Calculations on orthorhombic MgV₂O₅ in Cmcm, orthorhombic with r2SCAN+rVV10 yield a cell volume per atom of 12.5 Å3/atom.

With r2SCAN+rVV10, we obtain for tetragonal K₃NaSn₃Se₈ in P4/nbm, tetragonal a cell volume per atom of 30.0 Å3/atom.

Calculations on CaGe in Cmcm with r2SCAN+rVV10 yield a cell volume per atom of 24.3 Å3/atom.

Calculations on hexagonal CdTi₃N₂ in P6₃/mmc, hexagonal with DFT-LDA yield a cell volume per atom of 12.1 Å3/atom.

In experiments on Ag2BiO3 (Pnn2), the volume is 15.10 Å³/atom (diffraction). Calculations on Ag2BiO3 in Pnn2 with r2SCAN+rVV10 yield a cell volume per atom of 15.0 Å3/atom.

With r2SCAN+rVV10, we obtain for orthorhombic CuScSnS₃ in Pnma, orthorhombic a cell volume per atom of 19.3 Å3/atom.

Calculations on hexagonal Ti₂TaAlC₂ in P6₃/mmc, hexagonal with r2SCAN meta-GGA yield a cell volume per atom of 12.9 Å3/atom.

With r2SCAN meta-GGA, we obtain for monoclinic Sc₅CO₅ in C2/m, monoclinic a cell volume per atom of 11.9 Å3/atom.

Calculations on As2TeSe2 in P21/c with r2SCAN+rVV10 yield a cell volume per atom of 27.6 Å3/atom.

With r2SCAN+rVV10, we obtain for tetragonal Cd₃Te₂Se in I4̄m2, tetragonal a cell volume per atom of 32.4 Å3/atom.

As measured, CuO (C2/c) has a volume of 9.85 Å³/atom (diffraction). Calculations on zinc-blende copper monoxide with r2SCAN meta-GGA yield a cell volume per atom of 11.2 Å3/atom.

Calculations on rhombohedral Mn₄Co₅Ga in R3̄m, rhombohedral with r2SCAN meta-GGA yield a cell volume per atom of 11.7 Å3/atom.

Calculations on cubic LiMgRhGa in F4̄3m, cubic with r2SCAN meta-GGA yield a cell volume per atom of 14.4 Å3/atom.

Calculations on monoclinic Zr₅Zn₃₉ in C2/m, monoclinic with r2SCAN meta-GGA yield a cell volume per atom of 15.0 Å3/atom.

With r2SCAN meta-GGA, we obtain for cubic TaSi in Fm3̄m, cubic a cell volume per atom of 16.9 Å3/atom.

With r2SCAN meta-GGA, we obtain for orthorhombic Pr₂SiP in Cmcm, orthorhombic a cell volume per atom of 26.1 Å3/atom.

In the lab, Er3GaS6 (Cmc21) shows a volume of 21.75 Å³/atom (diffraction). With r2SCAN meta-GGA, we obtain for Er3GaS6 in Cmc21 a cell volume per atom of 22.2 Å3/atom.

With r2SCAN meta-GGA, we obtain for spinel cobalt orthogermanate a cell volume per atom of 10.3 Å3/atom.

Calculations on cubic La₃₂ON₃₁ in Pm3̄m, cubic (NSP calculation) with r2SCAN meta-GGA yield a cell volume per atom of 18.6 Å3/atom.

Calculations on orthorhombic Ba₃In₂Sn₂ in Immm, orthorhombic with r2SCAN meta-GGA yield a cell volume per atom of 38.5 Å3/atom.

With r2SCAN meta-GGA, we obtain for ZrAl2 in Fd-3m a cell volume per atom of 17.6 Å3/atom.

Calculations on hexagonal Ba₂Ge₅Si₃O₁₈ in P6̄, hexagonal with r2SCAN meta-GGA yield a cell volume per atom of 13.5 Å3/atom.

With r2SCAN meta-GGA, we obtain for rhombohedral Fe₄RhAl₂ in R3̄m, rhombohedral a cell volume per atom of 12.5 Å3/atom.

Calculations on tetragonal Sc₅Bi₄As in I4/mmm, tetragonal with r2SCAN+rVV10 yield a cell volume per atom of 25.5 Å3/atom.